DFT results

As measured, NaInGe2O6 (C2/c) has a volume of 12.54 Å³/atom (293 K, diffraction). Within HSE06 hybrid DFT, NaInGe2O6 (space group C2/c) is found to have a volume of 12.7 A^3/atom.

Within r2SCAN+U+rVV10, the (1-10) surface of Na2Ni3O5 (space group P-1) is found to have a surface energy γ of 1.11 J m⁻².

Within PBE0, FeSi₁₇N₂₄ (space group Pm) (remark: the magnetic order is undecided) is found to have a magnetization M of 0.10 μB/atom.

A (0001)-oriented surface of AlSiTe₃ (space group P3̄1m) was studied in r2SCAN+rVV10, where its VBM depth below vacuum equals 5.60 eV.

A (103)-oriented surface of YWC₂ (space group Pnma) was studied in r2SCAN meta-GGA, where its vacuum work function equals 3.36 eV.

Cu₃AsSe₃S (space group Cm) was studied in r2SCAN meta-GGA, where its lowest E_f (antisite pair) equals 1.07 eV.

PtTe5 (space group P2/m) was studied in r2SCAN+rVV10, where its elongation ratio of the Wulff shape equals 1.14, its flatness of the equilibrium crystal shape equals 1.396, its area fraction of the dominant facet family in the Wulff shape equals 40 %, its weighted surface energy of the Wulff shape equals 0.34 J m⁻², its E_f of a 5 nm nanoparticle equals -0.088 eV atom⁻¹ and its degree of sphericity of the equilibrium crystal habit equals 0.87.

TlHoS2 (space group R-3m) was studied in HSE06 with spin-orbit coupling where it matters, averaged at 300 K, over all directions (remark: without spin-orbit coupling), where its average effective mass of holes with the HSE06 hybrid functional equals 0.33 m0.

WSb₇Te₁₆F₄₈ (space group P1) was studied in r2SCAN+rVV10, where its magnetization M equals 0.00 μB/atom.

Ag₃PTe₄ (space group Pmn2₁) was studied in r2SCAN+rVV10, where its theoretical energy band gap equals 0.17 eV.

Within HSE06 hybrid DFT, Hf3AlN (space group Cmcm) is found to have a theoretical energy band gap of 0.00 eV.

Within r2SCAN+rVV10, neutral V_N in Pr₂CoN₃ (space group Immm) (remark: 4f moments left out) is found to have a net magnetic moment of the vacancy supercell relative to the pristine supercell of 0.10 μ_B.

Within r2SCAN meta-GGA, Mg₃TaIr₄ (space group Im3̄m) is found to have a density of 14.20 g/cc, a decomposition energy (negative if stable) of 45 meV/atom, a cohesive energy per atom of 5.77 eV atom⁻¹ and a DOS at the Fermi level of 0.25 per eV per atom.

Within r2SCAN meta-GGA, a (112)-oriented surface of Ta₃W₂ (space group I4/mmm) is found to have a vacuum work function of 4.34 eV.

Within r2SCAN meta-GGA, a (131)-oriented surface of MnPd₂ (space group Cmmm) is found to have a vacuum work function of 4.64 eV.

Be₈Si₈Sb₁₅Se (space group C2) was studied in HSEsol, where its density equals 4.85 g/cc and its decomposition energy (negative if stable) equals 98 meV/atom.

An isolated In solute atom in V₈C₇ (space group P4₃32) was studied in r2SCAN meta-GGA, where its solution energy of In equals 4.21 eV, its enthalpy of solution of In at saturation equals 4.21 eV and its relaxation volume of the In solute equals 6.5 Å^3.

An isolated Ga solute atom in PtSi₂ (space group Pnnm) was studied in r2SCAN meta-GGA, where its solution energy of Ga equals 0.17 eV, its enthalpy of solution of Ga at saturation equals 0.55 eV, its relaxation volume of the Ga solute equals 2.8 Å^3 and its change in heat of solution ΔH_sol on going from the elemental reference to saturation equals 0.38 eV.

Nb on Nd's site in Nd3S2Br5 (space group Pnma) was studied in the study of a defect in HSE06 (with r2SCAN+rVV10's lattice and size correction) (remark: 4f levels left out), where its HSE06 donor ionization energy equals 2.15 eV, its acceptor transition level of the defect above the valence band maximum (HSE06) equals 3.01 eV and its min(ET − EV, EC − ET) for the deepest defect level in HSE06 equals 1.75 eV.

Cd_Al in ordered CuAlSe₁.₅S₀.₅ (space group C2) was studied in r2SCAN, against HSE06's band edges, where its acceptor level above the VBM equals 0.12 eV and its trap depth of the deepest defect level, relative to the nearest band edge equals 0.12 eV.

A (001)-oriented surface of RbFeF₄ (rubidium iron tetrafluoride) (space group P4/mmm) was studied in the study of adsorption in HSE06+D4 (starting from r2SCAN's structures), where its CO adsorption energy (HSE06+D4) equals -0.20 eV.

Within HSE06+D3, Ag₂CdGeTe₂Se₂ (space group C2) is found to have a theoretical Eg (direct) of 0.87 eV, a theoretical band gap with SOC of 0.71 eV, a density of 6.08 g/cc and a decomposition energy (negative if stable) of 51 meV/atom.

Within an estimate of Ce³⁺'s light (PBEsol ΔSCF and a learned potential's force constants, scaled to measurement), BaLaGaO₄ (space group P2₁2₁2₁) is found to have an estimated Eem (Ce³⁺, 5d→4f) of 2.95 eV.

In31VTe16S32 (space group Cm) was studied in r2SCAN+rVV10, where its shear modulus G equals 13 GPa and its Young's modulus equals 32 GPa.